DFT results

Cl2 Zn1 (R$\bar{3}$m), isolated sheet, 3 ML by HSE06@PBE → calculated band gap 5.75 eV
rutile SnO2 (P42/mnm) by GGA-PBE → calculated band gap 1.07 eV [observed: band gap 3.6 eV (tetragonal)]
As2 Br2 Ti1 Zr1 (P2/m), isolated sheet, 2 ML by DFT-LDA → calculated band gap 0.00 eV
Ge3 Sb2 Se3 Te3 (Cm) by HSE → calculated band gap 0.65 eV
ordered CdS$_{0.5}$Te$_{0.5}$(11$\bar{2}$0) slab (P3m1), thickness t = 6.5 Å by DFT-LDA → calculated band gap 1.70 eV
In1 N3 Sc2 (P$\bar{3}$m1) by HSE → calculated band gap 2.14 eV
zinc-blende CdTe(110) slab, thickness t = 9.4 Å by HSE → calculated band gap 2.15 eV [observed: bulk CdTe (F-43m): band gap 1.44 eV (298 K)]
AlHf2NbO8 (I-4) by GGA-PBEsol → calculated band gap 3.01 eV
Al1 Cl3 (C2/m) by rev-vdW-DF2 → calculated band gap 5.01 eV
Mg2 Si1 (Fm$\bar{3}$m) by PBE0 → calculated band gap 1.27 eV [observed: band gap 0.78 eV (antifluorite, indirect, extrapolated to 0 K, electrical measurements)]
D1a WNi$_{4}$(110) slab, thickness t = 4.0 Å by vdW-DF → calculated band gap 0.00 eV
SnSb2Se2Te2 (R3m), sheet, 2 layers by DFT-LDA (remark: doubtful: the gap is so narrow that the bands may be crossed or inverted) → calculated band gap 0.10 eV
ordered Ta$_{0.5}$Nb$_{0.5}$W (C2/c) by GGA-PBE → calculated band gap 0.00 eV
Sn4HfGe3N8 (Pm) by HSE06@PBE → calculated band gap 1.43 eV
rock-salt PbTe(001) slab, thickness t = 6.6 Å by GGA-PBEsol → calculated band gap 1.02 eV [observed: bulk PbTe (Fm-3m): band gap 0.31 eV (direct)]
Ru (Fm-3m), (110) surface, 6.7 Å film by GGA-PBEsol → calculated band gap 0.00 eV [observed: bulk Ru (phase not stated): band gap 0 eV (a metal, no gap)]
Ba2 Cu1 O3(001) slab (Immm), thickness t = 6.5 Å by GGA-PBE → calculated band gap 0.00 eV
Al1 As3 Ga1 In1 (Imm2) by HSE → calculated band gap 1.07 eV
hexagonal CdS(11$\bar{2}$0) slab, thickness t = 6.2 Å by HSE06@PBE → calculated band gap 2.97 eV [observed: bulk CdS (P63mc): band gap 2.53 eV (298 K)]
marcasite-type RuSb2 (Pnnm), (010) surface, 13.3 Å film by r²SCAN → calculated band gap 0.00 eV [observed: bulk RuSb2 (marcasite, Pnnm): band gap 0.29 eV (single crystal, electrical resistivity)]
Mg1 O3 Sn2 (C2/m), isolated sheet, 1-layer-thick film by PBE+D3(BJ) → calculated band gap 2.38 eV
Cu3 Zn2 (Immm) by GGA-PBEsol → calculated band gap 0.00 eV
Ca1 Co4 Si4 Zr1(010) slab (C2/m), thickness t = 5.7 Å by PW91 → calculated band gap 0.00 eV
Ga12Te9Se2S (P31m) by HSE06+D3(BJ)-ATM → calculated band gap 0.92 eV